DFT results

## boron nitride in P-6m2, isolated sheet, 1L nanosheet
SCAN results
ionization potential: 6.07 eV

## SnO, sheet
BLYP results
ionization potential: 5.19 eV

## BaSrNF in R3m, (11-20) surface, 5.8 Å film
PBE results
ionization potential: 2.01 eV

## In2SeS in P-3m1, sheet, 3 layers
r2SCAN+D4 results
remark: doubtful
ionization potential: 6.10 eV

## PbSi2C3(100) surface in Imm2, d_slab = 8.2 Å
HSE06 results
remark: doubtful: the step to a band edge, which was taken from another method's bands, may not hold here
ionization potential: 5.38 eV

## Li2RbH3(11-20) surface in P-3m1, d_slab = 5.0 Å
PBE results
remark: doubtful: the cells may differ in a second way, such as a distortion that only some of them made, so their differences needn't come from the stated change
ionization potential: 3.93 eV

## ZrHfS4, isolated sheet
r2SCAN results
ionization potential: 6.76 eV

## GaInSSe in R3m, isolated sheet, layer count 2
PBE+D3(BJ) results
ionization potential: 5.84 eV

## delta-gallium selenide in P63mc, isolated sheet, layer count 3
PBE0@PBE results
ionization potential: 6.01 eV
measured: GaSe (P-6m2): ionisation energy 5.4 eV (ultraviolet photoemission in ultrahigh vacuum)

## Cd3Se2S(100) surface in Imm2, d_slab = 6.5 Å
PBE results
ionization potential: 5.72 eV

## Pt4Se3STe4, isolated sheet
r2SCAN results
remark: doubtful
ionization potential: 6.03 eV

## tetragonal WO3 in P4/ncc, (100) surface, 13.2 Å film
r2SCAN results
ionization potential: 8.99 eV

## cubic potassium borohydride(110) surface in F-43m, d_slab = 9.4 Å
r2SCAN results
ionization potential: 6.82 eV

## BiSbSTe2, sheet
PBEsol results
ionization potential: 5.17 eV

## beta-tin nitride(0001) surface, d_slab = 3.4 Å
HSEsol results
ionization potential: 6.93 eV
measured: Sn3N4 (Fd-3m): ionisation energy 5.9 eV (film)

## In4NP2As(11-20) surface in R3m, d_slab = 10.1 Å
PBEsol results
ionization potential: 5.09 eV